r²SCAN gives the Sr-Cu-Ga compound Sr3Cu4Ga4 (space group Immm) a calculated VBM–CBM gap of 0.00 eV.
HSE06 predicts that lithium thallium aluminum telluride (Li2TlAlTe4) (space group I-4) has a calculated VBM–CBM gap of 1.68 eV.
r²SCAN predicts that the La-Ni-Cu compound La3Ni4Cu2 (space group C2/m) has a calculated VBM–CBM gap of 0.00 eV.
HSE06 gives nickel manganese fluoride (NiMnF6) (space group R-3) a calculated VBM–CBM gap of 3.68 eV.
HSE06 predicts that barium lanthanum yttrium selenide (Ba2LaYSe4) (space group P2/m) has a calculated VBM–CBM gap of 0.00 eV.
HSE06 gives yttrium titanium tin oxide (Y4Ti3SnO14) (space group R-3m) a calculated VBM–CBM gap of 4.77 eV.
HSE06 predicts that KTl2MnBr6 (space group P-1) has a calculated VBM–CBM gap of 0.93 eV.
r2SCAN+rVV10 predicts that NaSr2SbO (space group P4/mmm) has a calculated VBM–CBM gap of 0.74 eV.
GW (G0W0@r2SCAN) predicts that wolframite-type ScNbO4 (space group P2/c) has a calculated VBM–CBM gap of 5.48 eV. In experiments on it, the band gap is 4.8 eV (monoclinic wolframite-type, powder, UV-vis diffuse reflectance).
HSE06 gives barium strontium gold phosphide (BaSrAu2P2) (space group P-3m1) a calculated VBM–CBM gap of 0.00 eV.
HSE06 predicts that gallium protactinium bromide (GaPaBr6) (space group C2/m) has a calculated VBM–CBM gap of 2.36 eV.
HSE06 predicts that Cs2CdGeS4 (space group Fddd) has a calculated VBM–CBM gap of 3.64 eV.